DFT results

With perturbation theory (r2SCAN), we obtain for KBaSb in F$\bar{4}$3m, No. 216 (temperature: 900, bands: hse06, carriers: holes, doping: 19) a clamped-ion permittivity ε$_∞$ used for AMSET transport calculations of 5.5. With DFT-r2SCAN, we obtain for In3SnN4 in P-43m a shear elastic modulus of 49 GPa and a Young's modulus E of 131 GPa. With DFT-r2SCAN, we obtain for RaBeSiS4 in I222 an atomic volume of 25.0 Å³/atom. Calculations on Sr$_3$SnI$_2$ in Immm, No. 71 with r2SCAN+rVV10 yield a compression modulus of 23 GPa. With G0W0@r2SCAN, with spin-orbit coupling where it matters, at 300 K, we obtain for BaTa$_2$O$_6$ in Fm$\bar{3}$m, No. 225 a G0W0 electron density-of-states effective mass of 0.70 m_0. With DFT-r2SCAN, we obtain for a (20$\bar{1}$) slab of Ga$_2$AlO$_4$ in C2/m, No. 12 (different surface termination) an E$_{surf}$ of 0.95 J/m2. Calculations on rutile-type CaBr$_2$ with DFT-HSE06 yield an atomic volume of 34.2 Å³/atom. When CaBr2 (Pnnm) is measured, the volume is 32.74 Å³/atom (diffraction). With Eliashberg theory (on r2SCAN's linear response, with PBEsol's spin-orbit correction), we obtain for LuIrSi3 in I4mm (spin-orbit: if heavy) an isotropic Eliashberg T$_c$ of 0.6 K, an anisotropic Eliashberg Tc with the r2SCAN functional (incl. SOC correction, if any) of 0.6 K, an electron-phonon coupling constant λ of 0.44, a logarithmic average phonon frequency ω$_{log}$ in r2SCAN, including any spin-orbit correction of 17.1 meV, an electronic heat capacity coefficient calculated with r2SCAN, after any correction for spin-orbit interaction of 3.90 mJ/(mol K²) and a London magnetic penetration depth of the defect-free crystal (r2SCAN plus any SOC correction) of 58 nm. With r2SCAN+rVV10, we obtain for Ge$_7$P$_{16}$Se$_7$ in Pm, No. 6 a shear elastic modulus of 14 GPa and a Young's modulus E of 37 GPa. With r2SCAN+U, we obtain for Na$_2$Ni$_5$O$_{10}$ in C2/m, No. 12 a shear elastic modulus of 39 GPa and a Young's modulus E of 101 GPa. Calculations on As$_2$S$_3$ in C2, No. 5 with DFT-r2SCAN yield a r2SCAN electronic dielectric constant of 6.69. As measured, As2S3 (P21/c) has an electronic permittivity of 7.5. With DFT-r2SCAN, we obtain for ordered CsIn$_{0.5}$Al$_{0.5}$Se$_2$ in C2/c, No. 15 a shear elastic modulus of 12 GPa and a Young's modulus E of 30 GPa. With DFT-r2SCAN, we obtain for Ti$_2$CO in R$\bar{3}$m, No. 166 a ρ of 5.14 g/cc, a signed distance to the hull of all other phases (positive above) of -9 meV per atom, a cohesion energy of 6.91 eV atom⁻¹ and an electronic density of states at the Fermi level N(E$_F$) of 0.41 per eV per atom. Calculations on Zn$_2$InPS$_2$ in Cmc2$_1$, No. 36 (temperature: 300) with DFT-HSE06 yield a lattice thermal conductivity along the c axis at room temperature (BTE, HSE06) of 23.59 W/m-K. With DFT-r2SCAN, we obtain for ordered Hg$_{0.5}$Zn$_{0.5}$Se in Pna2$_1$, No. 33 an atomic volume of 25.9 Å³/atom. Calculations on Sc$_2$Mg$_2$O in Fd$\bar{3}$m, No. 227 with r2SCAN+rVV10 yield an E$_{form}$ of -1.31 eV atom⁻¹.